cubic CaSiO$_{3}$ perovskite (space group Pm$\bar{3}$m, no. 221), -2.25% (001) biaxial strain / SevenNet-0 (machine-learned potential) / cell volume per atom 9.1 Å^3/atom [experiment: unstrained CaSiO3 (P-1): volume 13.26 Å³/atom (diffraction)]